{"formula": "cubic Al₃Ca", "sg": "Pm-3m, No. 221", "case": "spin-unpolarized", "xc": "r²SCAN", "volume [Å³ per atom]": 19.6}
{"formula": "orthorhombic LaTl₂Br₅", "sg": "Cmcm, No. 63", "xc": "r2SCAN+rVV10", "volume [Å³ per atom]": 34.3}
{"formula": "CsMgAlCl6", "sg": "P312", "xc": "r2SCAN+rVV10", "volume [Å³ per atom]": 29.3}
{"formula": "orthorhombic MnBr₂", "sg": "Pnnm, No. 58", "xc": "r2SCAN+U+rVV10", "volume [Å³ per atom]": 26.4}
{"formula": "rhombohedral AuLi₂Cl₃", "sg": "R-3m, No. 166", "xc": "r²SCAN", "volume [Å³ per atom]": 19.8}
{"formula": "orthorhombic FeCo₂O₃F", "sg": "Ima2, No. 46", "xc": "r2SCAN+U+rVV10", "volume [Å³ per atom]": 11.0}
{"formula": "orthorhombic NaGeO₅As", "sg": "Pna2₁, No. 33", "xc": "r²SCAN", "volume [Å³ per atom]": 12.6}
{"formula": "tetragonal InLa₂Ge₂", "sg": "P4/mbm, No. 127", "xc": "PBEsol", "volume [Å³ per atom]": 25.3}
{"formula": "hexagonal Co₆MgP₄", "sg": "P-6m2, No. 187", "xc": "r²SCAN", "volume [Å³ per atom]": 11.2, "measured": "volume 11.62 Å³/atom (diffraction)"}
{"formula": "rhombohedral Be₂LaH₇", "sg": "R-3m, No. 166", "xc": "r²SCAN", "volume [Å³ per atom]": 10.9}
{"formula": "Sr2CoO3Cl", "sg": "P21/m", "xc": "r2SCAN+U", "volume [Å³ per atom]": 15.7, "measured": "Sr2CoO3Cl (P4/nmm): volume 15.22 Å³/atom (diffraction)"}
{"formula": "hexagonal AgKCs₄As₂", "sg": "P6₃/mmc, No. 194", "xc": "r2SCAN+rVV10", "volume [Å³ per atom]": 41.3}
{"formula": "monoclinic Rb(HF)F·H₂O", "sg": "Pc, No. 7", "xc": "r2SCAN+rVV10", "volume [Å³ per atom]": 11.4}
{"formula": "KUVO6", "sg": "Cmme", "xc": "r2SCANh", "volume [Å³ per atom]": 19.7, "measured": "KUVO6 (P21/c): volume 15.65 Å³/atom (diffraction)"}
{"formula": "orthorhombic Zn₄Pd₄La₃", "sg": "Immm, No. 71", "xc": "r²SCAN", "volume [Å³ per atom]": 20.5}
{"formula": "tetragonal Cu₂BiNaO₄", "sg": "P4/nmm, No. 129", "xc": "r²SCAN", "volume [Å³ per atom]": 13.8}